{"compound": "ordered Hf₀.₅Zr₀.₅SiO₄", "space_group": "I-4m2", "system": "-4.5% (110) biaxial strain", "method": "HSE06@PBE", "calculated E_gap [eV]": 6.9}
{"compound": "In2AlAs2Sb", "space_group": "P3m1", "system": "at 1 GPa", "method": "PET-MAD-S 1.6 (machine-learned potential)", "frequency of the lowest Γ-point optical mode (negative values denote imaginary frequencies) [cm-1]": 34.74}
{"compound": "InI", "system": "two-dimensional crystal, biaxial strain ε_∥ = -1.6%", "method": "PBEsol", "electron band mass [m₀]": 0.22}
{"compound": "ordered Ta₀.₅Nb₀.₅N", "space_group": "C2/m", "method": "PET-OMat-S (machine-learned potential)", "V/N [Å^3/atom]": 11}
{"compound": "NaFeAs", "space_group": "P4/nmm", "system": "+2.4% biaxial strain in (001), no Poisson relaxation", "method": "MS2", "density of electronic states g(E) within roughly 0.2 eV on either side of the Fermi level [states/eV per atom]": 0.461}
{"compound": "ordered Mg₀.₄Zn₀.₆S₀.₂Te₀.₈", "space_group": "Cm", "method": "PBE", "calculated density [g/cc]": 4.491, "mean nearest-neighbour distance [angstrom]": 2.581, "a-axis lattice constant [angstrom]": 14.37, "b lattice parameter [angstrom]": 4.360, "unit-cell parameter c [angstrom]": 10.64, "cell angle beta (conventional cell) [degrees]": 119.1}
{"compound": "Eu₂SmGa₁₁", "space_group": "C2/m", "method": "PBE+U", "a-axis lattice constant [angstrom]": 11.06, "b lattice parameter [angstrom]": 12.97, "unit-cell parameter c [angstrom]": 4.403, "cell angle beta (conventional cell) [degrees]": 113.2}
{"compound": "δ-HfN", "method": "LDA", "remark": "doubtful", "⟨v_F⟩ [10⁵ m/s]": 10.78}
{"compound": "FeCl₂", "space_group": "P4₂/mnm", "method": "AM05", "remark": "not the ground state", "magnetic moment per atom [Bohr magnetons per atom]": 1.3, "observed": "FeCl2 (R-3m): saturation moment per atom 1.467 μB (single crystal, in a saturating field, 4.2 K, saturation magnetisation above the metamagnetic transition)"}
{"compound": "PbZrO₃", "space_group": "Amm2", "system": "+3% (100) biaxial strain", "method": "PET-MAD-S 1.6 (machine-learned potential)", "remark": "without LO-TO splitting", "highest-frequency Γ mode without LO–TO splitting [cm-1]": 554}
{"compound": "ZnSe", "system": "+2.4% (001) biaxial strain", "method": "PBEsol", "remark": "without LO-TO splitting", "highest-frequency Γ mode without LO–TO splitting [cm-1]": 203, "observed": "unstrained ZnSe (zinc blende, F-43m): highest zone-centre phonon 205 cm⁻¹ (powder, 300 K, Raman scattering)"}
{"compound": "2H-WSe2", "space_group": "P63/mmc", "system": "-1.5% biaxial strain in the (0001) plane", "method": "GFN1-xTB (tight binding)", "V/N [Å^3/atom]": 18, "observed": "unstrained WSe2 (P63/mmc): volume 20.26 Å³/atom (diffraction)"}
{"compound": "Ga3AlP4", "space_group": "R3m", "system": "-1.2% biaxial strain in the (0001) plane", "method": "PBE", "ε_⊥ (normal to the (0001) plane) [%]": 0.536}
{"compound": "PbPtBr₆", "space_group": "R-3m", "method": "SevenNet-l3i5 (machine-learned potential)", "remark": "doubtful: it relaxed to a cell whose proportions differ from the given one's by over 8%", "incompressibility [GPa]": 15}
{"compound": "SbSBr", "space_group": "Pnma", "method": "PBE+D3(BJ)", "hole effective mass (harmonic mean over directions) [m₀]": 0.685}
{"compound": "InAlO₃", "space_group": "R32", "system": "+1% (10-10) biaxial strain", "method": "HSE06@PBE", "calculated smallest direct gap [eV]": 4.452}
{"compound": "Y₄InN₅", "space_group": "R-3m", "method": "PET-OMat-S (machine-learned potential)", "V/N [Å^3/atom]": 14}
{"compound": "cubic diamond (C)", "system": "+1% (001) biaxial strain", "method": "GFN1-xTB (tight binding)", "V/N [Å^3/atom]": 6, "observed": "unstrained C (Fd-3m): volume 5.67 Å³/atom (diffraction)"}
{"compound": "PbCd5S2Se4", "space_group": "Cm", "system": "-1.5% uniaxial strain along [010]", "method": "MACE-MPA-0 (machine-learned potential)", "elastic strain energy [meV per atom]": 0.697, "longitudinal stress in uniaxial tension (+) or compression (−) [GPa]": -0.491}
{"compound": "LiAg2H6", "space_group": "P321", "method": "RPBE+D3", "density of electronic states g(E) within roughly 0.2 eV on either side of the Fermi level [states/eV per atom]": 0.115}
{"compound": "InAl3P2As2", "space_group": "R3m", "system": "-2.25% biaxial strain in the (0001) plane", "method": "PBE", "hole effective mass (harmonic mean over directions) [m₀]": 0.293}
{"compound": "PbSi₂C₃", "space_group": "I-4m2", "method": "PBE0@PBE", "calculated smallest direct gap [eV]": 2.590}
{"compound": "NbWSSe₃", "space_group": "P3m1", "system": "-1% (0001) biaxial strain", "method": "PBE+D3(BJ)", "V/N [Å^3/atom]": 19}
{"compound": "CuAlCl₄", "space_group": "P2/m", "method": "r2SCAN", "remark": "doubtful: it includes the strain energy of another functional's geometry", "E_form [eV atom⁻¹]": -1.3}
{"compound": "MgAuAl", "space_group": "F-43m", "system": "at the lattice parameters of LuAuAl", "method": "PBE", "frequency of the lowest Γ-point optical mode (negative values denote imaginary frequencies) [cm-1]": 130.5}
{"compound": "W3MoS4Se4", "space_group": "P3m1", "method": "GFN1-xTB (tight binding)", "remark": "doubtful", "hole effective mass (harmonic mean over directions) [m₀]": 1.825}
{"compound": "Y2Zr2O7", "space_group": "Fd-3m", "method": "r2SCAN", "a-axis lattice constant [angstrom]": 10.49, "calculated density [g/cc]": 5.431, "mean nearest-neighbour distance [angstrom]": 2.134, "shortest bond length from O to its first coordination sphere [angstrom]": 2.082, "longest O bond length in the first coordination shell [angstrom]": 2.272}
{"compound": "MgBr₂", "space_group": "P6₃/mmc", "method": "PBEsol+D3(BJ)", "V/N [Å^3/atom]": 30}
{"compound": "PdNi₃GeSi₃", "space_group": "Pm", "method": "PET-OMat-S (machine-learned potential)", "E_form [eV atom⁻¹]": -0.4}
{"compound": "B2 RuAl", "space_group": "Pm-3m", "system": "-3% (001) biaxial strain", "method": "PBE", "density of electronic states g(E) within roughly 0.2 eV on either side of the Fermi level [states/eV per atom]": 0.756, "⟨v_F⟩ [10⁵ m/s]": 5.668, "elastic strain energy [meV per atom]": 26.47, "⟨σ_∥⟩ (tension positive) [GPa]": -10.68}
{"compound": "CoPtCu", "space_group": "P3m1", "system": "+0.8% (0001) biaxial strain", "method": "LAK", "density of electronic states g(E) within roughly 0.2 eV on either side of the Fermi level [states/eV per atom]": 0.668, "⟨v_F⟩ [10⁵ m/s]": 4.563, "degree of spin polarisation around E_F [%]": -53.89, "highest spin magnetic moment among all atomic sites [Bohr magnetons]": 2.162}
{"compound": "CaLu₂ZrCu₄", "space_group": "R-3m", "method": "MACE-MPA-0 (machine-learned potential)", "isotropic shear modulus μ (Hill approximation) [GPa]": 33.71, "polycrystalline Young's modulus (Hill) [GPa]": 86.65, "elastic stiffness c11 [GPa]": 126.7, "elastic stiffness c12 [GPa]": 51.69, "elastic stiffness c13 [GPa]": 41.96, "elastic stiffness c33 [GPa]": 91.30}